Simulation summary

Formula & Space group & System & expt. & Method & Remark & Result \\
\hline
cubic V6GaSi & Pm-3 & -1.5% biaxial strain in the (001) plane & - & MACE-MPA-0 (machine-learned potential) & - & average volume per atom 13 Å^3/atom \\
monoclinic K3TaNb2O9 & Cm & - & - & SevenNet-0 (machine-learned potential) & - & average volume per atom 13 Å^3/atom \\
rhombohedral GeSi3 & R3m & at 4 GPa & - & PBE & - & frequency of the lowest Γ-point optical mode (negative values denote imaginary frequencies) 87.76 cm^-1 \\
marcasite FeTe2 & - & - & volume 21.44 Å³/atom (diffraction) & PBEsol & - & average volume per atom 20 Å^3/atom \\
orthorhombic Na4Mn2O5 & Fddd & - & - & PBE+U & - & ΔHf -1.9 eV/atom \\
cubic TiPdZn2 & Fm-3m & +1.6% uniaxial strain along [110] & - & PBEsol & - & mean density of states in a window of roughly ±0.2 eV centred on EF 0.508 states/eV per atom; ⟨vF⟩ 3.088 10⁵ m/s; strain energy Es 1.270 meV atom⁻¹; uniaxial stress σ (positive in tension) 1.960 GPa \\
rhombohedral Cd2STe & R3m & - & - & PET-OMAD-S (machine-learned potential) & - & K0 47 GPa \\
NaCl-type ScAs & - & - & - & LDA & without LO-TO splitting & maximum zone-center phonon frequency (no LO-TO splitting) 256 cm^-1 \\